We ran BLYP on the (010) surface of La3In2Ga2 in C2/m (10.4 Å film) (remark: doubtful: it includes the strain energy of another functional's geometry) and found that its γ_surf is 0.69 J m-2.
When the Ba_Y defect (site 1 of 2) in Y6PAs5 in C2/m, monoclinic (1 in 18) is calculated with HSE06, the density of states within about 0.4 eV of the Fermi energy is 0.120 states/eV per atom.
We ran PBEsol on the neutral V_Al defect (site 1 of 3) in Al7P4Sb3 in R3, rhombohedral (42-atom cell, from the pure elements) and found that its E_f is 4.30 eV.
When the (110) surface of Co8Si in I4/mmm (20.8 Å film) is calculated with SevenNet-0 (machine-learned potential), the γ_surf is 2.21 J m-2.
We ran HSE06 on the neutral In_Cu defect (site 2 of 2) in intermetallic MnCu4In in P6_3mc, hexagonal (36-atom cell) and found that its density of states within about 0.4 eV of the Fermi energy is 0.181 states/eV per atom, its spin polarization near the Fermi level is 28.19 %, its total spin moment m_s of the cell is 27.47 μB and its maximum spin magnetic moment on a single atom is 4.517 μB.
When the Al_Si defect (site 1 of 4) in Ge2Si2C in Imm2, orthorhombic (1 in 20) is calculated with r2SCAN, the unit-cell edge length a is 3.586 angstrom, the unit-cell edge length b is 3.636 angstrom, the lattice parameter c is 26.12 angstrom, the average bond length at the dopant site (4 nearest neighbors) is 2.365 angstrom and the change in cell volume per atom is 0.345 %.
When the (110) facet of L10 CoNi (5.1 Å film) is calculated with LDA, the density of states within about 0.2 eV of the Fermi energy is 1.680 states/eV per atom, the spin polarization near the Fermi level is -74.51 % and the maximum spin magnetic moment on a single atom is 1.813 μB.
When Be2SnGeP4 in I-4, tetragonal is calculated with r2SCAN, the electron band mass is 0.35 m_0.
When Rb2In2Se3S in Pm, monoclinic is calculated with HSE06, the crystallographic density D_x is 4.969 g/cm^3, the mean nearest-neighbour distance is 2.892 angstrom, the unit-cell edge length a is 7.026 angstrom, the unit-cell edge length b is 4.062 angstrom, the lattice parameter c is 8.182 angstrom and the β (conventional cell) is 106.7 deg.
We ran r2SCAN+D4+SOC on Ga substituting for Hg in KHgC2N2I in Cmcm (1 in 6) (remark: doubtful: it includes the strain energy of another functional's geometry) and found that its substitution energy is 0.59 eV.
When the (10-10) facet of magnesium copper phosphide MgCuP in P6_3mc, hexagonal (6.8 Å film) is calculated with HSE06, the theoretical minimum direct band gap is 1.069 eV.
We ran r2SCAN on the neutral O_i defect in intermetallic Mg2WRh3 in P4/mmm, tetragonal (24-atom cell) and found that its density of states within about 0.4 eV of the Fermi energy is 0.570 states/eV per atom.
When a (10-10)-oriented film of intermetallic HfAgZn (about 13 Å thick (on the ordered crystal's own axes), with Cu for the outermost Ag) is calculated with r2SCAN, the WF is 4.25 eV.
We ran PBEsol on the tantalum vanadium nitride Ta2VN3 in R32, rhombohedral and found that its density of states within about 0.4 eV of the Fermi energy is 0.119 states/eV per atom, its G_VRH is 248.4 GPa, its modulus of elasticity (Hill average) is 605.1 GPa, its max. Γ phonon freq. (computed cell) is 640.4 cm-1, its TaN–VN mixing energy (P-6m2 endmembers as reference) is 24.38 meV atom⁻¹ and its ν_H is 0.218.
We ran PBEsol on intermetallic Co2Pt in C2/m, monoclinic and found that its unit-cell edge length a is 8.123 angstrom, its unit-cell edge length b is 3.660 angstrom, its lattice parameter c is 5.156 angstrom, its crystallographic density D_x is 14.27 g/cm^3, its mean nearest-neighbour distance is 2.528 angstrom and its β (conventional cell) is 108.2 deg.
We ran HSEsol on the (110) facet of lithium calcium cobalt hydride LiCaCoH6 in F-43m, cubic (7.1 Å film) and found that its electron affinity (EA) is 2.42 eV.
When a neutral C vacancy in Nb4GeC2Sb in P-6m2 (32-atom cell) is calculated with HSE03, the density of states within about 0.4 eV of the Fermi energy is 0.377 states/eV per atom.
When the yttrium manganese zirconium sulfide Y2MnZrS6 in R3, rhombohedral is calculated with r2SCAN, the maximum spin magnetic moment on a single atom is 4.409 μB.
When the (110) surface of IrGe in Pnma (6.0 Å film) is calculated with PBEsol, the density of states within about 0.2 eV of the Fermi energy is 0.491 states/eV per atom.
We ran HSE06 on the Sc_Zn defect in chalcopyrite ZnSnAs2 (25% Sc) (remark: doubtful: the k-mesh, or the interpolation on it, may be too coarse) and found that its theoretical widest DOS gap near the Fermi level E_F is 0.790 eV and its theoretical E_LUMO − E_HOMO is 0.000 eV. Experiment gives undoped ZnSnAs2 (I-42d) a band gap of 0.59 eV (single crystal).
When the Zn_Al defect in calcium aluminum oxide Ca2AlO4 in I4/mmm, tetragonal (1 in 5) is calculated with HSE06 (remark: doubtful: the cell isn't fully relaxed), the substitution energy is 5.65 eV.
When Hf8NbC6 in C2/m is calculated with PBEsol, the volume per atom is 14.3 Å³/atom.
We ran r2SCAN on Sc4GeBiTe2 in P2/m, monoclinic and found that its unit-cell edge length a is 7.168 angstrom, its unit-cell edge length b is 4.106 angstrom, its lattice parameter c is 7.171 angstrom, its crystallographic density D_x is 5.971 g/cm^3, its mean nearest-neighbour distance is 2.833 angstrom and its β (conventional cell) is 109.2 deg.
We ran HSE06 on the calcium zinc silicide CaZn4Si3 in P4/mmm, tetragonal and found that its formation energy is -0.13 eV atom⁻¹.